Calculated properties

We ran GGA-PBE on orthorhombic BaTiS₂H₂ [Pmm2] and found that its atomic volume is 15.4 Å^3/atom. When hexagonal NaNbO₂ [P6₃/mmc] is calculated with GGA-PBEsol, the atomic volume is 10.8 Å^3/atom. Experiment gives NaNbO2 (P63/mmc) a volume of 11.01 Å³/atom (diffraction).